First-principles data

At the MACE-MPA-0 (machine-learned potential) level, Hg2Pd3 (space group C2/m) shows a lowest zone-center optical phonon frequency (negative if imaginary) of 75.33 cm⁻¹.
At the PBEsol on HSE06 bands with spin–orbit coupling level, Ca2SSe (space group P4/mmm) shows a 300 K ab-plane hole mobility μ$_{h}$ of 39.56 cm²/Vs, a hole mobility along the c axis at 300 K of 30.45 cm²/Vs, a mean mobility of holes parallel to the strained plane at 300 K of 39.56 cm²/Vs and a hole mobility μ$_{h}$ normal to the plane of strain at 300 K of 30.45 cm²/Vs.
According to HSE06, CaYCuS3 (space group C2/m) has a ρ$_{calc}$ of 3.796 g cm⁻³, a ⟨d$_{NN}$⟩ of 2.573 Å, a unit cell dimension a of 17.53 Å, a lattice constant b of 3.833 Å, a cell length c of 7.731 Å and a β angle of the conventional unit cell of 103.5 deg.
According to LDA, B1 Cu2 In1 S4 (space group I-4) has an E$_{mix}$ (ref. CuInS$_{2}$ and CuBS$_{2}$, both I-42d) of 29.31 meV/atom.
According to PET-MAD-S 1.6+D3(BJ) (machine-learned potential), MgHgSi2P4 (space group I-4) has a volume per atom of 20.7 A^3/atom.
According to HSE06, zinc cyanamide (ZnCN$_{2}$) (space group C2/m) has a calculated E$_{gap}$ of 3.33 eV. In the lab, ZnCN2 (I-42d) shows a band gap of 4.32 eV (indirect gap).
At the r²SCAN+D3(BJ) level, Ta2W3C5 (space group Amm2) shows a formation enthalpy of -0.25 eV/atom.
At the LDA level, RbLi2BiBr3Cl3 (space group P1) (-1% biaxial strain in the (100) plane) shows an elastic strain energy of 0.530 meV/atom and a ⟨σ$_{∥}$⟩ (tension positive) of -0.296 GPa.
According to HSE12s, Al1 Au1 Ca1 Si2 (space group I-4m2) has an average DOS within approximately ±0.2 eV of the Fermi level of 0.183 states/eV per atom.
According to HSE06, Al2PAs (space group P3m1) (on the lattice of Ga2PAs) (remark: without LO-TO splitting) has an ω$_{max}$(Γ) of 471 cm⁻¹.
According to LDA, S2 Sn1 Te2 V1 (space group P3m1) has an average DOS within approximately ±0.2 eV of the Fermi level of 0.499 states/eV per atom, a spin polarization near E$_{F}$ of -1.48 % and a largest local magnetic moment (spin contribution) of 0.312 Bohr magnetons.
At the r²SCAN+rVV10 level, Cd1 F1 I2 Tl1 (space group P2$_{1}$/m) (remark: doubtful: it relaxed to a cell whose proportions differ from the given one's by over 8%) shows a Hill shear modulus of 4.89 GPa, a Young's modulus (Voigt–Reuss–Hill average) of 12.78 GPa and a Poisson's ratio (Voigt–Reuss–Hill average) of 0.306.